Computed values

tetragonal Nb5Zr3N2 (P4/nmm) by r2SCAN -> V/N 16.1 Å^3/atom
triclinic Th5Y2O13 (P1), compare: mixture by PBEsol against the same mixture -> PBEsol energy relative to the mixture of competing phases 61 meV atom⁻¹
half-Heusler CoHfSb by r2SCAN -> B0 153 GPa
orthorhombic Cs2MoO8P2 (Pba2) by r2SCAN+U -> formation energy per atom -2.36 eV atom⁻¹
orthorhombic FeBO3 (Cmcm) by a learned potential, on a structure that the potential relaxed and DFT didn't -> MLIP-relaxed volume (no DFT relaxation) 9.27 Å^3/atom, E_f (MLIP energy and geometry, not DFT-relaxed) -2.181 eV atom⁻¹, MLIP energy above competing phases (MLIP-relaxed structure, no DFT relaxation) 53 meV atom⁻¹; vs lab value: FeBO3 (R-3c): volume 8.95 Å³/atom (diffraction)
tetragonal Fe2CdSe4 (I-4) by r2SCAN -> computed band gap 0.81 eV
monoclinic LiGeBO3 (P21) by HSE06 -> V/N 13.7 Å^3/atom
tetragonal Tc2FeCaO6 (P42/nmc) by r2SCAN+U -> ρ 5.81 g/cm³, E_hull (compound itself excluded from the hull) 4 meV atom⁻¹
CaBe2N2 (I4/mcm) by HSE06, on the structure from r2SCAN -> optical dielectric constant ε∞ calculated with HSE06 4.54
tetragonal Cu3Ba4TlO8 (I4/mmm) by r2SCANh -> computed band gap 1.30 eV
tetragonal SnGa2Mn4Zr (I4/mmm) by r2SCAN+rVV10 -> largest site-resolved magnetic moment 3.50 Bohr magnetons, saturation magnetisation μ_0M_s 1.12 T, abs((N_↑ − N_↓)/(N_↑ + N_↓)) at EF 8 %, energy advantage of parallel spin alignment over the best alternative arrangement 45 meV per magnetic atom
tetragonal HgLiCsSe2 (I-4m2) by HSE06 -> computed lowest direct bandgap 1.77 eV
LiBO2 (P21) by r2SCAN -> formation energy per atom -2.54 eV atom⁻¹; vs lab value: LiBO2 (P21/c): formation enthalpy -1032.2 kJ/mol, or -2.6745 eV/atom (298.15 K)
orthorhombic TaK3S4 (Pnma) by r2SCAN+rVV10 -> formation energy per atom -1.48 eV atom⁻¹
cubic ZnTcTi2 (Fm-3m) by r2SCAN -> V/N 15.0 Å^3/atom
monoclinic CrI2 (C2/m) by constrained RPA (on PBEsol's bands without spin) -> U_cRPA (frontier d bands) 3.1 eV, constrained-RPA Hund's rule coupling in the frontier d manifold 0.41 eV, U/W for the frontier d manifold in the constrained random-phase approximation 2.01, energy needed to transfer an electron from one ion to another, normalized by its orbitals' broadening from hopping 4.31